At the DFT-PBE level, TaVTe8 (space group P422) shows a lattice constant a of 6.572 Å, a lattice constant c of 6.907 Å, a density of 6.974 g/cm³, a mean distance to the nearest neighbour of 2.844 Å, a shortest distance from Te to its first shell of neighbours of 2.839 Å and a longest distance from Te to its first shell of neighbours of 3.230 Å.
At the PBE0@PBE level, ordered GaP0.5As0.5 (space group P3m1) (biaxial ε∥ = +1.5%, (0001) plane) shows a calculated smallest direct gap of 2.034 eV. In experiments on GaP0.5As0.5 (alloy, F-43m), the smallest direct gap is 2.04 eV (polycrystal, 1e+17 carriers per cm³, 300 K, electroreflectance).
At the rev-vdW-DF2 level, 2H-CuGaO2 (space group P63/mmc) shows a volume of 11.4 Å³/atom. In experiments on CuGaO2 (R-3m), the volume is 11.32 Å³/atom (diffraction).
At the DFT-PBEsol level, LiIrIn2 (space group Fm-3m) shows an elastic constant C44 of 77.73 GPa, a Drude plasma energy (mean over directions) of 6.944 eV, a resistivity times mean free path, ρλ (mean over directions) of 9.639 10⁻¹⁶ Ω m², a Poisson's ratio (Hill average) of 0.337, a longitudinal speed of sound in a polycrystal of 4.089 km/s and a transverse speed of sound in a polycrystal of 2.027 km/s.
According to B3LYP, Ga2Al2AsSb3 (space group R3m) (under uniaxial strain of -0.75% in the [0001] direction) has a calculated smallest direct gap of 1.331 eV.
At the rev-vdW-DF2 level, SnPbSeTe (space group Pmn21) shows a hole mass (harmonic mean over directions) of 0.239 m_e.
At the DFT (r2SCAN) level, ordered Sc0.5In0.5N (space group Pmn2_1) (remark: without LO-TO splitting) shows a top optical phonon of 626 cm-1.
At the MACE-MPA-0 (machine-learned potential) level, Y3Al2GaO9 (space group P-3m1) (remark: without LO-TO splitting) shows a top optical phonon of 850 cm-1.
At the DFT-PBE level, Zn3P2O8 (space group C2/c) shows a shortest distance from P to its first shell of neighbours of 1.527 Å and a longest distance from P to its first shell of neighbours of 1.583 Å.
According to DFT-PBEsol, CsKMgSe2 (space group P-4m2) (keeping the CsKMgTe2 lattice) has a lowest optical phonon at the zone centre (negative if imaginary) of -76.81 cm⁻¹.
According to PBE0, h-BN (space group P6_3/mmc) has a calculated smallest direct gap of 5.559 eV. Experiment gives BN (hexagonal (h-BN), P63/mmc) a smallest direct gap of 6.45 eV (film, doped, 300 K, photocurrent excitation spectroscopy).
At the PET-MAD-S 1.6 (machine-learned potential) level, CuO (space group P4_2/mmc) (remark: without LO-TO splitting) shows a top optical phonon of 544 cm-1. In experiments on CuO (monoclinic (tenorite), C2/c), the highest zone-centre phonon is 625 cm⁻¹ (powder, 300 K, Raman spectroscopy).
According to DFT-PBE, a freestanding sheet of CaO has an electron affinity of 1.32 eV.
According to DFT (LDA), TiO2 (space group Pca2_1) (at a pressure of 7.5 GPa) has an enthalpy relative to the P21/c structure of 33.39 meV/atom.
According to DFT (r2SCAN), NbSiCSn (space group R3m) (at a pressure of 3 GPa) has a density of states within about 0.2 eV of the Fermi level of 0.676 states/eV per atom.
According to DFT-PBEsol, Sc2InGaS6 (space group Cm) has a hole mass (harmonic mean over directions) of 0.664 m_e.
According to PBE+U, KNdVO4 (space group Pbcm) has a volume of 14.2 Å³/atom.
At the PET-OMat-S (machine-learned potential) level, thortveitite-type Mg2As2O7 (space group C2/m) (biaxial ε∥ = +3%, (010) plane) shows a volume of 12.7 Å³/atom. In the lab, unstrained Mg2As2O7 (C2/m) shows a volume of 11.77 Å³/atom (diffraction).
According to DFT-PBEsol, GeZrSi2O8 (space group Amm2) (at a pressure of 1.5 GPa) has a volume of 9.8 Å³/atom.
At the DFT (LDA) level, PdAg2Cu3Sn2 (space group Pm) (under uniaxial strain of -0.8% in the [100] direction) shows a density of states within about 0.2 eV of the Fermi level of 0.297 states/eV per atom and a uniaxial stress, positive in tension of -0.719 GPa.
At the DFT-PBEsol level, ordered Ta0.75Nb0.25C (space group Pm-3m) (biaxial ε∥ = +1.6%, (001) plane) (remark: doubtful: it includes the strain energy of another functional's geometry) shows an energy relative to the unstrained cell of 23.32 meV/atom.
According to GW (G0W0@PBE), defect chalcopyrite HgGa2S4 has a calculated smallest direct gap of 2.632 eV. Measurements on it find a smallest direct gap of 2.84 eV (thiogallate, 300 K, optical).
At the DFT-PBE level, NbN (space group P6_3mc) shows a density of states within about 0.2 eV of the Fermi level of 0.300 states/eV per atom, a mean Fermi velocity of 3.247 10⁵ m/s and an energy relative to the P63/mmc structure of 190.1 meV/atom.
According to DFT-PBEsol, ordered W0.375Mo0.625 (space group Cmm2) has a volume of 15.5 Å³/atom.
At the DFT (LDA) level, TaN (space group P-62m) (+0.75% biaxial strain in the (10-10) plane) shows a calculated band gap of 0.00 eV. Experiment gives unstrained TaN (ε, hexagonal, P-62m) a band gap of 0 eV (a metal, no gap).
According to DFT-PBE, YInN2 (space group P4/nmm) (biaxial ε∥ = +1.5%, (001) plane) (remark: doubtful) has a static permittivity of 212.6.
According to MACE-MPA-0 (machine-learned potential), PbSnO3 (space group Pnma) has a volume of 14.0 Å³/atom. When PbSnO3 (Fd-3m) is measured, the volume is 15.39 Å³/atom (diffraction).
At the DFT (LDA) level, TiNbN2 (space group P2/m) (biaxial ε∥ = +1.6%, (001) plane) shows a calculated band gap of 0.00 eV.
At the DFT (r2SCAN) level, ordered In0.75Ga0.25N (space group R3m) shows a density of 6.687 g/cm³, a mean distance to the nearest neighbour of 2.078 Å, a lattice constant a of 3.451 Å, a lattice constant c of 33.97 Å and a mean distance from the N site to its 4 nearest neighbours of 2.118 Å.
According to HSE06@PBE, Li2BaMgP2O8 (space group P-3) has a calculated band gap of 7.52 eV.
According to DFT (r2SCAN), a freestanding sheet of GaTe (biaxial strain ε∥ = +2%) has an electron affinity of 3.80 eV.
According to DFT-PBEsol, ordered Ge0.5Si0.5O2 (space group Cmmm) (under uniaxial strain of -0.8% in the [100] direction) has a hole mass (harmonic mean over directions) of 1.253 m_e, an energy relative to the unstrained cell of 0.980 meV/atom and a uniaxial stress, positive in tension of -4.058 GPa.